Computed values

Calculations on orthorhombic ordered BaS0.25Se0.75 (space group Cmmm, no. 65) (-1.2% biaxial strain in the (100) plane) with r2SCAN+SOC yield a volume per atom of 35.3 Å³/atom. Calculations on tetragonal PdO (space group P42/mmc) with DFT-PBEsol yield a volume per atom of 12.3 Å³/atom. When PdO (P42/mmc) is measured, the volume is 12.23 Å³/atom (diffraction). Calculations on orthorhombic Sn2CGe (space group Fmm2, no. 42) with DFT-r2SCAN yield a volume per atom of 25.2 Å³/atom. Calculations on trigonal ScCu3In2O6 (space group P-3m1, no. 164) with PET-MAD-S 1.6 (machine-learned potential) yield a volume per atom of 13.3 Å³/atom.